Calculated properties

| formula | space group | system | expt. | method | remark | result |
|---|---|---|---|---|---|---|
| YSc6InN8 | C2/m | +2.4% uniaxial strain along [001] | - | DFT-PBE | - | computed band gap E_g 0.4 eV |
| Mg2CdZnO4 | P4/mmm | - | - | SevenNet-l3i5 (machine-learned potential) | - | second-order elastic constant C44 73.10 GPa; ν (Hill average) 0.312; longitudinal wave velocity of the polycrystalline aggregate 6.754 km s⁻¹; polycrystalline shear wave velocity 3.533 km s⁻¹; Θ_D (elastic) 528.3 K |
| SrAg2ZrSe4 | Cmm2 | - | - | DFT-PBE | - | lowest Γ-point phonon frequency excluding acoustic modes (imaginary reported as negative) 41.55 cm⁻¹ |
| double perovskite OsLiBa2O6 | - | (111) biaxial strain, ε = +1.5% | unstrained OsLiBa2O6 (Fm-3m): a = 8.079 Å (10 K, time-of-flight neutron powder diffraction) | DFT-PBE | - | length of lattice vector a 8.261 Å; ρ_calc 6.692 g/cc; average nearest-neighbor distance 2.142 Å; minimum first-shell coordination distance d_min of O 1.917 Å; longest O–X distance (X = first-shell neighbor) 1.917 Å; ε_zz (z normal to the (111) plane) -0.774 % |
| NaCl-type NaBr | - | - | static permittivity 6.4 | PBEsol+D3(BJ) | - | total (electronic + ionic) dielectric constant 6 |
| tetragonal Fe3Mn | P4/mmm | (110) biaxial strain, ε = -1% | - | DFT-PBE | - | atomic volume 11 A^3/atom |
| SrPbSn2O6 | Amm2 | - | - | MACE-MPA-0 (machine-learned potential) | - | VRH shear modulus G 73.11 GPa; Hill-averaged Young's modulus 183.0 GPa |
| Ge4S3Se | R-3m | - | - | PET-OMAD-S (machine-learned potential) | - | B_0 70 GPa |
| trigonal Pb2SnSeTe2 | P-3m1 | - | - | DFT (LDA) | doubtful: the gap is so narrow that the bands may be inverted | effective mass of electrons 0.11 m₀ |
| fcc Ru | - | - | Ru (P63/mmc): volume 13.55 Å³/atom (diffraction) | DFT-PBEsol | - | atomic volume 13 A^3/atom |
| orthorhombic RuSr2O2S2 | Imm2 | (001) biaxial strain, ε = +2% | - | DFT (r2SCAN) | - | longest S–X distance (X = first-shell neighbor) 3.341 Å; ε_zz (z normal to the (001) plane) -1.242 % |
| Ba2PTaO6 | P4/mmm | - | - | SevenNet-0 (machine-learned potential) | doubtful: it relaxed to a cell whose proportions differ from the given one's by over 8%; without LO-TO splitting | top zone-centre optical mode 630 cm⁻¹ |
| orthorhombic Ti3HfSi4 | Pmma | - | - | DFT (r2SCAN) | - | mean density of states in a window of roughly ±0.4 eV centred on E_F 0.502 states/eV per atom |
| zincblende BP | F-43m | - | volume 11.68 Å³/atom (diffraction) | SCAN | - | atomic volume 12 A^3/atom |
| wurtzite GaAs | P6_3mc | (10-10) biaxial strain, ε = +1% | unstrained GaAs (cubic, F-43m): band gap 1.42 eV (direct) | HSE06@PBE | - | computed direct band gap 1.046 eV |
| K3NbO8 | I-42m | - | - | MACE-MPA-0 (machine-learned potential) | - | atomic volume 16 A^3/atom |